DFT results

Crystal  Symmetry  Case  Functional  Remark  Result  experiment
LaNiO2  P4/mmm  -3% biaxial strain in the (100) plane  DFT (PBEsol)  -  unit-cell edge length c 3.255 angstrom; crystallographic density Dx 7.843 g cm⁻³; ⟨dNN⟩ 2.059 angstrom; d_min(O–first shell) 1.883 angstrom; maximum first-shell O–neighbour separation r_max 1.983 angstrom; perpendicular strain ε⊥ along the (100) normal 2.160 %  unstrained LaNiO2 (infinite-layer tetragonal, P4/mmm): a = 3.958, c = 3.363 Å (300 K, powder XRD)
tetragonal SrMoF6  I4/m, No. 87  [110] axis strained uniaxially by +2%  r2SCAN meta-GGA  -  unit-cell edge length c 8.736 angstrom; crystallographic density Dx 2.908 g cm⁻³; ⟨dNN⟩ 2.010 angstrom; avg. transverse strain εT 0.008 %  -
tetragonal Pt2Cu5Ni  I4/mmm, No. 139  biaxially strained by -1% in the (100) plane  r2SCAN meta-GGA  -  unit-cell edge length c 7.292 angstrom; crystallographic density Dx 12.99 g cm⁻³; ⟨dNN⟩ 2.566 angstrom; d_min(Cu–first shell) 2.566 angstrom; maximum first-shell Cu–neighbour separation r_max 2.618 angstrom; perpendicular strain ε⊥ along the (100) normal 1.028 %  -
orthorhombic MgSn2Sb2  Cmc21, No. 36  -  DFT (PBEsol)  doubtful  unit-cell edge length c 6.771 angstrom  -
rhombohedral NaRhF6  R-3, No. 148  -  r2SCAN meta-GGA  -  unit-cell edge length c 14.72 angstrom; crystallographic density Dx 3.547 g cm⁻³; ⟨dNN⟩ 1.919 angstrom  a = 5.24, c = 14.62 Å (powder XRD)
trigonal ZnTe (zinc telluride)  P-3m1, No. 164  -  r2SCAN+D3(BJ)  doubtful: two programs disagree under rev-vdW-DF2  unit-cell edge length c 7.133 angstrom  -
tetragonal VPd2Au  P4/mmm, No. 123  [100] axis strained uniaxially by -0.75%  r2SCAN meta-GGA  -  unit-cell edge length c 7.930 angstrom; crystallographic density Dx 12.73 g cm⁻³; ⟨dNN⟩ 2.669 angstrom; d_min(Au–first shell) 2.742 angstrom; maximum first-shell Au–neighbour separation r_max 2.918 angstrom; avg. transverse strain εT 0.239 %  -
trigonal GaAl3N3As  P3m1, No. 156  biaxially strained by -2.4% in the (0001) plane  r2SCAN meta-GGA  doubtful: the k-mesh, or the interpolation on it, may be too coarse  unit-cell edge length c 11.35 angstrom; perpendicular strain ε⊥ along the (0001) normal 2.379 %  -
tetragonal Ba2MgS2Br2  I4/mmm, No. 139  biaxially strained by +2% in the (100) plane  r2SCAN meta-GGA  -  unit-cell edge length c 17.04 angstrom; crystallographic density Dx 4.097 g cm⁻³; ⟨dNN⟩ 2.845 angstrom; d_min(Mg–first shell) 2.455 angstrom; maximum first-shell Mg–neighbour separation r_max 2.533 angstrom; perpendicular strain ε⊥ along the (100) normal -1.155 %  -
VO  P4/nmm  -  r2SCAN meta-GGA  doubtful  unit-cell edge length c 4.385 angstrom  -
AlP  P42/mnm  -3% biaxial strain in the (100) plane  r2SCAN meta-GGA  -  unit-cell edge length c 3.782 angstrom; crystallographic density Dx 2.313 g cm⁻³; ⟨dNN⟩ 2.328 angstrom; d_min(Al–first shell) 2.328 angstrom; maximum first-shell Al–neighbour separation r_max 2.386 angstrom; perpendicular strain ε⊥ along the (100) normal 2.823 %  unstrained AlP (cubic, F-43m): density = 2.4 g/cm³ (300 K)
γ-TiCu  P4/nmm  +2.4% biaxial strain in the (100) plane  r2SCAN meta-GGA  -  unit-cell edge length c 6.003 angstrom; crystallographic density Dx 6.436 g cm⁻³; ⟨dNN⟩ 2.593 angstrom; d_min(Cu–first shell) 2.545 angstrom; maximum first-shell Cu–neighbour separation r_max 2.774 angstrom; perpendicular strain ε⊥ along the (100) normal -2.795 %  unstrained TiCu (θ-TiCu, P4/nmm): a = 3.118, c = 5.921 Å; unstrained TiCu (amorphous): density = 6.25 g/cm³
rhombohedral CaCuF6  R-3, No. 148  biaxially strained by +0.8% in the (0001) plane  r2SCAN meta-GGA  -  unit-cell edge length c 14.12 angstrom; crystallographic density Dx 3.467 g cm⁻³; ⟨dNN⟩ 1.876 angstrom; d_min(Cu–first shell) 1.818 angstrom; maximum first-shell Cu–neighbour separation r_max 1.818 angstrom; perpendicular strain ε⊥ along the (0001) normal -0.540 %  -
tetragonal W2SO5  P4mm, No. 99  biaxially strained by +0.5% in the (110) plane  HSE06 hybrid DFT  doubtful: two programs disagree under PBEsol  unit-cell edge length c 5.776 angstrom; d_min(W–first shell) 1.682 angstrom  -
tetragonal AgCuHgGeSe4  I-4, No. 82  biaxially strained by -0.5% in the (100) plane  r2SCAN meta-GGA  -  unit-cell edge length c 11.28 angstrom; crystallographic density Dx 6.381 g cm⁻³; ⟨dNN⟩ 2.463 angstrom; d_min(Ag–first shell) 2.622 angstrom; maximum first-shell Ag–neighbour separation r_max 2.624 angstrom; perpendicular strain ε⊥ along the (100) normal 0.686 %  -
tetragonal K2Ba2BiSb  P-4m2, No. 115  biaxially strained by -0.75% in the (100) plane  r2SCAN meta-GGA  -  unit-cell edge length c 16.50 angstrom; crystallographic density Dx 3.992 g cm⁻³; ⟨dNN⟩ 3.576 angstrom; d_min(Sb–first shell) 3.561 angstrom; maximum first-shell Sb–neighbour separation r_max 3.589 angstrom; perpendicular strain ε⊥ along the (100) normal 0.630 %  -
trigonal ZnS (zinc sulphide)  P3m1, No. 156  biaxially strained by -1.5% in the (10-10) plane  HSE06 hybrid DFT  -  unit-cell edge length c 24.71 angstrom; crystallographic density Dx 4.124 g cm⁻³; ⟨dNN⟩ 2.332 angstrom; d_min(S–first shell) 2.330 angstrom; maximum first-shell S–neighbour separation r_max 2.344 angstrom; perpendicular strain ε⊥ along the (10-10) normal 1.239 %  unstrained ZnS (phase not stated): density = 4.1 g/cm³ (Ag-activated, small amount)
tetragonal CoSn2 (cobalt distannide)  I4/mcm, No. 140  [100] axis strained uniaxially by +1.2%  r2SCAN meta-GGA  -  unit-cell edge length c 5.409 angstrom; crystallographic density Dx 9.044 g cm⁻³; ⟨dNN⟩ 2.711 angstrom; d_min(Co–first shell) 2.704 angstrom; maximum first-shell Co–neighbour separation r_max 2.733 angstrom; avg. transverse strain εT -0.252 %  unstrained CoSn2 (C16 (CuAl2 type), I4/mcm): a = 6.361, c = 5.452 Å (X-ray diffraction)
YTl2InCl6  R3  -  DFT (PBEsol)  doubtful  unit-cell edge length c 19.27 angstrom  -
rhombohedral MgBeZn2Te4  R3m, No. 160  biaxially strained by -2.4% in the (10-10) plane  HSE06 hybrid DFT  -  unit-cell edge length c 41.60 angstrom; crystallographic density Dx 5.070 g cm⁻³; ⟨dNN⟩ 2.562 angstrom; d_min(Te–first shell) 2.400 angstrom; maximum first-shell Te–neighbour separation r_max 2.754 angstrom; perpendicular strain ε⊥ along the (10-10) normal 1.948 %  -
rhombohedral Cd4SSe2Te  R3m, No. 160  biaxially strained by -2% in the (10-10) plane  r2SCAN meta-GGA  -  unit-cell edge length c 41.98 angstrom; crystallographic density Dx 5.513 g cm⁻³; ⟨dNN⟩ 2.620 angstrom; d_min(Cd–first shell) 2.519 angstrom; maximum first-shell Cd–neighbour separation r_max 2.804 angstrom; perpendicular strain ε⊥ along the (10-10) normal 2.165 %  -
trigonal CsTlSnF6  P312, No. 149  -  r2SCAN meta-GGA  doubtful: two programs disagree under PBEsol  unit-cell edge length c 5.613 angstrom  -
TlO3Br  R3m  -  r2SCAN meta-GGA  doubtful: two programs disagree under PBEsol  unit-cell edge length c 8.174 angstrom  a = 6.149, c = 8.049 Å (KBrO3 type)
Ag2HgGeTe4  I-42m  +1.5% biaxial strain in the (100) plane  r2SCAN meta-GGA  -  unit-cell edge length c 12.90 angstrom; crystallographic density Dx 6.367 g cm⁻³; ⟨dNN⟩ 2.702 angstrom; d_min(Ag–first shell) 2.776 angstrom; maximum first-shell Ag–neighbour separation r_max 2.780 angstrom; perpendicular strain ε⊥ along the (100) normal -2.074 %  -